Calculated properties

Task: estimate the r²SCAN result for SbSn2 (P2, no. 3) (fixed PbSn2 cell).
Answer: computed VBM–CBM gap 0.00 eV

Task: estimate the PBEsol result for CoP2O6 (P42/mnm) (remark: doubtful: the gap is so narrow that the bands may be crossed or inverted).
Answer: computed VBM–CBM gap 0.11 eV

Task: estimate the r2SCAN+D3(BJ) result for Mo2Nb2S5Se3 (P3m1, no. 156).
Answer: computed VBM–CBM gap 0.00 eV

Task: estimate the MS2 result for zinc-blende Si0.5Ge0.5.
Answer: computed VBM–CBM gap 0.94 eV
As measured, Si0.5Ge0.5 (alloy, amorphous) has an optical gap of 1.43 eV (film, hydrogenated a-Si,Ge:H, about 50 at.% Ge, magnetron sputtered, Tauc plot).

Q: What does PBEsol give for Ge3Si2C (Cm, no. 8)?
A: The computed VBM–CBM gap is 0.00 eV.

Q: What does PBEsol+D3(BJ) give for BiAlO3 (R-3, no. 148)?
A: The computed VBM–CBM gap is 2.86 eV.

Task: estimate the PBE0@PBE result for HInO2 (Pmn2_1, no. 31).
Answer: computed VBM–CBM gap 3.95 eV
Experiment gives it an optical gap of 3.7 eV (at an unstated temperature, by diffuse reflectance, on a powder).

Q: What does AM05+SOC give for hcp iridium (P6_3/mmc, no. 194) (biaxially strained by +1% in the (0001) plane)?
A: The computed VBM–CBM gap is 0.00 eV.
In experiments on unstrained Ir (phase not stated), the band gap is 0 eV (metallic, no gap).

Task: estimate the HSE06@PBE result for ZnCd3S2Se2 (Pm, no. 6) (+1.5% [010] uniaxial strain).
Answer: computed VBM–CBM gap 1.45 eV

Task: estimate the HSE06 result for SnPbC2 (P3m1, no. 156).
Answer: computed VBM–CBM gap 0.46 eV

Task: estimate the r2SCAN+D3(BJ) result for indium monotelluride (C2/m, no. 12).
Answer: computed VBM–CBM gap 0.36 eV
When InTe (tetragonal TlSe-type, I4/mcm) is measured, the band gap is 0.4 eV (77 K, scanning tunnelling spectroscopy).

Task: estimate the r2SCAN0 result for SnTi2Pb3O9 (Pm, no. 6) (biaxially strained by +1.5% in the (001) plane).
Answer: computed VBM–CBM gap 4.50 eV

Q: What does r2SCAN+D3(BJ) give for GaTlPAs (I-4m2, no. 119)?
A: The computed VBM–CBM gap is 0.00 eV.

Task: estimate the PBE+SOC result for cubic perovskite cesium calcium fluoride (Pm-3m, no. 221).
Answer: computed VBM–CBM gap 7.00 eV

Q: What does PBE give for Cd3Ba3SiGe2 (R32, no. 155)?
A: The computed VBM–CBM gap is 0.00 eV.

Q: What does LDA give for rock-salt scandium nitride (Fm-3m, no. 225) (-2.4% [110] uniaxial strain)?
A: The computed VBM–CBM gap is 0.00 eV.
Experiment gives unstrained ScN (Fm-3m) a band gap of 0.9 eV.

Q: What does HSE06 give for Li3BaGaTe4 (P-43m)?
A: The computed VBM–CBM gap is 2.14 eV.

Task: estimate the PBEsol result for B1 silver chloride (biaxially strained by -1% in the (111) plane).
Answer: computed VBM–CBM gap 0.72 eV
In the lab, unstrained AgCl (Fm-3m) shows a band gap of 3.33 eV.

Q: What does LDA give for Os2ScY4Mg (R-3m, no. 166)?
A: The computed VBM–CBM gap is 0.00 eV.

Task: estimate the GLLB-SC result for K2AgGaCl6 (Fm-3m) (-1.5% biaxial strain in the (111) plane).
Answer: computed VBM–CBM gap 1.95 eV

Q: What does HSE06@PBE give for Rb2KCs3Cl3Br3 (Cmm2, no. 35) (biaxially strained by +2.4% in the (010) plane)?
A: The computed VBM–CBM gap is 5.21 eV.

Task: estimate the GW (G0W0 from PBEsol) result for Al2MgSiO6 (P-3m1, no. 164) (biaxially strained by +1.5% in the (0001) plane).
Answer: computed VBM–CBM gap 3.54 eV

Q: What does r²SCAN give for Nb3W3Al2 (R32)?
A: The computed VBM–CBM gap is 0.00 eV.

Q: What does r2SCAN+rVV10 give for GaIn3Te2Se2 (P3m1, no. 156) (biaxially strained by -1.2% in the (0001) plane)?
A: The computed VBM–CBM gap is 0.59 eV.